Computed values

Within PET-OMat-S (machine-learned potential), BeHgS2 (Pmn2_1, No. 31) is found to have a Debye temperature (elastic) of 286.7 K.
Within r²SCAN+D3(BJ), the (001) surface of IrIn2O6 (P42/mnm) (14.7 Å film) (remark: doubtful: it includes the strain energy of another functional's geometry) is found to have a surface energy of 1.85 J m⁻².
Within HSE03, Ca6PtO8 (Fm-3m, No. 225) is found to have a calculated maximum gap around the Fermi energy of 3.325 eV and a calculated highest occupied to lowest unoccupied eigenvalue gap of 3.325 eV.
a (10-10)-oriented Mg3PdAl3Ge2 surface (P-62m, No. 189) (17.5 Å thick film) was studied in PET-OMat-S (machine-learned potential), where its surface energy equals 0.80 J m⁻².
a (110)-oriented RbCl2F surface (P4/mmm, No. 123) (11.2 Å thick film) was studied in r²SCAN+rVV10, where its ionization potential equals 6.36 eV.
Within PET-MAD-S 1.6 (machine-learned potential), a neutral Sr vacancy in SrPdRhGe2 (I-4m2, No. 119) (25-atom supercell, referenced to the pure elements) is found to have a defect formation enthalpy ΔHf of 3.22 eV.
KAg3ZrSe3S (R3m, No. 160) was studied in DFT-PBEsol, where its εs equals 7.1.
A neutral Si antisite on the Ge site (site 1 of 3) in SnSi7C2Ge6 (Imm2, No. 44) (32-atom supercell) was studied in DFT-PBEsol, where its density of states within about 0.4 eV of the Fermi energy equals 0.229 states/eV per atom.
Within PET-OMat-S (machine-learned potential), Mn3Au4 (I4/mmm, No. 139) (remark: not the ground state) is found to have a mean atomic volume of 16.7 A^3/atom.
A Mo-on-W substitution (15-fold site) in W3FeB3 (Cmcm, No. 63) (on 1 of 18 sublattice sites) was studied in HISS, where its density of states within about 0.4 eV of the Fermi energy equals 0.349 states/eV per atom.
Within DFT-HSE06, a (100)-oriented CaCo2B2N surface (I4/mmm, No. 139) (5.1 Å thick film) (remark: doubtful: it includes the strain energy of another functional's geometry) is found to have a surface energy of 1.50 J m⁻².
Within DFT-r2SCAN, a (100)-oriented Ba2YO3F surface (P4/nmm, No. 129) (8.7 Å thick film) is found to have a CBM depth below vacuum of 0.72 eV.
AgCu3In (P-1, No. 2) was studied in DFT-PBEsol, where its unit cell dimension a equals 4.826 Å, its unit-cell edge length b equals 4.954 Å and its c-axis length equals 6.697 Å.
Within PBEsol+U, a (100)-oriented ZnTe surface (Pmmn, No. 59) (8.6 Å thick film) is found to have an ionization potential of 5.52 eV. In experiments on ZnTe (F-43m), the ionisation energy is 5.79 eV.
Within DFT-HSE06, Sc4GeS2 (P2_1/m, No. 11) is found to have a density of states within about 0.4 eV of the Fermi energy of 0.462 states/eV per atom.
A neutral La antisite on the Rh site in La2Rh3Zn (R-3m, No. 166) (24-atom supercell) was studied in BEEF-vdW, where its density of states within about 0.4 eV of the Fermi energy equals 0.588 states/eV per atom.
A P-on-S substitution (site 6 of 6) in TaSn4S6Se4 (P3m1, No. 156) (on 1 of 18 sublattice sites) was studied in r²SCAN+D3(BJ), where its energy of substitution equals 2.23 eV.
Within SOGGA, a (010)-oriented Sb2Se3 surface (P2_1/m, No. 11) (4.0 Å thick film) (remark: doubtful: it includes the strain energy of another functional's geometry) is found to have a surface energy of 0.22 J m⁻².
A (010) surface slab of YPt2In (thickness t ≈ 9 Å (ordered-cell indices), Al substitution at the outermost In sites) was studied in DFT-HSE06, where its calculated band gap equals 0.00 eV.
L12 Mn3Pt was studied in DFT-r2SCAN, where its unit cell dimension a equals 3.934 Å. In experiments on it, a = 3.833 Å (293 K, X-ray powder diffraction).
Within r²SCAN+SOC, a Bi-on-Ge substitution (site 1 of 7) in Sn5Ge7 (P3m1, No. 156) (on 1 of 21 sublattice sites) (remark: doubtful: it includes the strain energy of another functional's geometry) is found to have an energy of substitution of 0.57 eV.
Rb12Zn6PTe11 (P1, No. 1) was studied in DFT-HSE06, where its unit cell dimension a equals 8.954 Å, its unit-cell edge length b equals 8.956 Å and its c-axis length equals 15.99 Å.
A Pb-on-Lu substitution in LiLuC2O6 (R-3, No. 148) (on 1 of 4 sublattice sites) was studied in MACE-MPA-0 (machine-learned potential), where its energy of substitution equals 6.77 eV.
Cu substituting for Fe in FeIr3 (Pm-3m) (1 in 8) was studied in DFT-r2SCAN, where its unit cell dimension a equals 3.809 Å, its avg. dopant–NN distance (12 neighbors) equals 2.702 Å and its volumetric strain based on volume per atom equals -0.187 %.
Within r²SCAN+D4, Cu2Si (P-62m) is found to have a density of states within about 0.4 eV of the Fermi energy of 0.239 states/eV per atom.
A neutral Co antisite on the Ti site (next to 4 Co, 1 Rh and 9 Ti) in Ti4RhCo (P4/mmm, No. 123) (24-atom supercell) was studied in DFT-r2SCAN (remark: doubtful), where its net magnetic moment of the simulation cell (spin only) equals 5.809 μB.
Within DFT-r2SCAN, the neutral Au self-interstitial in LaYAuZn (P4mm, No. 99) (32-atom supercell) is found to have a density of states within about 0.4 eV of the Fermi energy of 0.746 states/eV per atom.
Within DFT-PBEsol, Ta4Co5 (I4/mmm, No. 139) is found to have a softest optical mode frequency at q = 0 (negative if unstable) of 84.29 cm^-1.
Within HISS, a (100)-oriented In2GaAlTe4 surface (I-42m, No. 121) (12.4 Å thick film) is found to have an ionization potential of 5.64 eV.
A W-on-Li substitution in LiZr3 (I4/mmm, No. 139) (on 1 of 8 sublattice sites) was studied in vdW-DF3-opt1 (remark: doubtful: it includes the strain energy of another functional's geometry), where its energy of substitution equals 0.42 eV.
Ni4Mn3Fe (I4/mmm, No. 139) was studied in PET-OMat-S (machine-learned potential) (remark: doubtful: it relaxed to a cell whose proportions differ from the given one's by over 8%), where its formation energy equals -0.03 eV per atom.
Within r²SCAN+rVV10, an Au-on-Cu substitution in 2H-YCuO2 (P6_3/mmc, No. 194) (on 1 of 8 sublattice sites) (remark: doubtful: it includes the strain energy of another functional's geometry) is found to have an energy of substitution of 0.69 eV.